{"formula": "α-quartz SiO2", "sg": "P3121", "case": "neutral Si vacancy, 27-atom cell", "xc": "PBEsol", "mean outward shift of the defect site's first shell of neighbours [Å]": -0.151, "largest shift of a host atom [Å]": 0.535}
{"formula": "α-quartz germanium(IV) oxide", "sg": "P3221", "case": "(0001) facet, 9.5 Å film", "xc": "PBE0@PBE", "electron affinity [eV]": 3.69}
{"formula": "In2SeS", "sg": "R3m", "xc": "PBE+D3(BJ)", "volume [Å³ per atom]": 27.5}
{"formula": "CdInAlO4", "sg": "Imma", "xc": "PBE", "mean electron mass [electron masses]": 0.21}
{"formula": "Cd3SSe2", "sg": "P-3m1", "case": "(10-10) facet, 10.2 Å film", "xc": "optB88-vdW", "density of states within about 0.2 eV of the Fermi level [states/eV per atom]": 0.071}
{"formula": "Sr2HfTiO6", "sg": "I4/m", "xc": "MACE-MPA-0 (machine-learned potential)", "volume [Å³ per atom]": 13.1}
{"formula": "GeSb2Se4", "sg": "R3m", "case": "ultrathin sheet, 2 layers", "xc": "revTPSS", "remark": "doubtful", "work function [eV]": 4.47}
{"formula": "In2Al3P2As3", "sg": "Cm", "xc": "PBE", "hole mass (harmonic mean over directions) [m_e]": 0.203}
{"formula": "TiW3Al2C2", "sg": "P3m1", "xc": "PBE", "remark": "doubtful: it includes the strain energy of another functional's geometry", "energy of formation [eV per atom]": -0.25}
{"formula": "HfTiN", "sg": "Cmmm", "xc": "LDA", "density of states within about 0.2 eV of the Fermi level [states/eV per atom]": 0.457}
{"formula": "TaNb2CN2", "sg": "Imm2", "case": "(010) facet, 4.4 Å film", "xc": "PBEsol", "mean distance to the nearest neighbour [Å]": 2.124, "distance between the film's outermost nuclei [Å]": 2.587, "shortest distance between two atoms [Å]": 2.004}
{"formula": "fcc aluminium", "case": "(001) facet, 16.1 Å film", "xc": "SCAN", "remark": "doubtful: the k-mesh, or the interpolation on it, may be too coarse", "density of states within about 0.2 eV of the Fermi level [states/eV per atom]": 0.334}
{"formula": "C54 TiSi2", "sg": "Fddd", "case": "(001) surface, 6.4 Å film", "xc": "PBE", "work function [eV]": 3.78, "observed": "TiSi2 (Fddd): work function = 3.95 eV"}
{"formula": "M'-lutetium orthotantalate", "xc": "HSE06@PBE", "computed band gap [eV]": 6.00}
{"formula": "Hf4TiN5", "sg": "I4/mmm", "case": "(110) facet, 4.5 Å film", "xc": "PET-MAD-S 1.6 (machine-learned potential)", "surface energy [J/m²]": 1.52}
{"formula": "MnP-type nickel monosilicide", "xc": "PBEsol", "remark": "doubtful: it includes the strain energy of another functional's geometry", "energy of formation [eV per atom]": -0.58, "observed": "formation enthalpy = -86.3 kJ/mol"}
{"formula": "Ga2AlAs3", "sg": "Cm", "case": "neutral As vacancy (next to 1 Al and 3 Ga), 30-atom cell", "xc": "r2SCAN", "net spin moment of the cell [μB]": 0.999, "largest spin moment on one atom [μB]": 0.200}
{"formula": "Nb3B2", "sg": "P4/mbm", "case": "W substituting for Nb (W_Nb) (6-fold site), 1 in 18", "xc": "SevenNet-l3i5 (machine-learned potential)", "substitution energy [eV]": 0.70}
{"formula": "LuRuB4", "sg": "Pbam", "case": "C substituting for B (site 1 of 4), 6.25% C", "xc": "r2SCAN+D3(BJ)-ATM", "density of states within about 0.4 eV of the Fermi level [states/eV per atom]": 0.214}
{"formula": "MnP2GeSe6", "sg": "C2", "case": "ultrathin sheet, 2 layers", "xc": "PBE", "ionization potential [eV]": 4.94}
{"formula": "BaTiO3", "sg": "Pm", "case": "neutral Ba vacancy, under -1% of biaxial strain in the (001) plane, 30-atom cell", "xc": "WC", "remark": "doubtful: the moment doesn't fit the electron count, so bands are partly filled on this k-mesh", "net spin moment of the cell [μB]": 1.468, "largest spin moment on one atom [μB]": 0.177}
{"formula": "Cu3Ni", "sg": "Pm-3m", "case": "(111) surface, 4.1 Å film", "xc": "PBE", "work function [eV]": 4.82}
{"formula": "h-tungstia", "sg": "P6/mmm", "case": "(11-20) facet, 8.7 Å film", "xc": "PBE", "ionization potential [eV]": 6.89}
{"formula": "Li2NbBiO6", "sg": "R-3", "xc": "PBEsol", "elastic Debye temperature [K]": 525.4}
{"formula": "Na3Li3Cl4I2", "sg": "P2/m", "case": "neutral vacancy on the Na sublattice (V_Na) (next to 3 Cl and 3 I), 24-atom cell", "xc": "PBEsol", "remark": "doubtful: the moment doesn't fit the electron count, so bands are partly filled on this k-mesh", "net spin moment of the cell [μB]": 0.556, "largest spin moment on one atom [μB]": 0.089}
{"formula": "titanium monoaluminide", "sg": "P-6m2", "case": "Pb substituting for Al (Pb_Al), 1 in 18", "xc": "r2SCAN", "density of states within about 0.4 eV of the Fermi level [states/eV per atom]": 0.984}
{"formula": "Mg3Zn3SSe5", "sg": "Cm", "xc": "PBE", "computed band gap [eV]": 1.62}
{"formula": "Pt2Se3Te", "sg": "P3m1", "case": "ultrathin sheet, 1 layer", "xc": "r2SCAN", "remark": "doubtful", "electron affinity [eV]": 5.09}
{"formula": "FeRu3", "sg": "P63/mmc", "xc": "PET-OMat-S (machine-learned potential)", "lowest optical phonon at the zone centre (negative if imaginary) [cm⁻¹]": 106.6}
{"formula": "HfTiMo2Si4", "sg": "C2/m", "xc": "PET-OMAD-S (machine-learned potential)", "energy of formation [eV per atom]": -0.42}
{"formula": "fluorite-type strontium dichloride", "sg": "Fm-3m", "xc": "PBEsol", "lattice constant a [Å]": 6.916, "density [g/cm³]": 3.182, "mean distance to the nearest neighbour [Å]": 2.995, "mean distance from Sr to its 8 nearest neighbours [Å]": 2.995, "observed": "a = 6.99 Å (CaF2 type), density = 3.05 g/cm³ (given as specific gravity)"}
{"formula": "K3Na2Cl5", "sg": "Immm", "xc": "PBEsol", "mean electron mass [electron masses]": 0.42}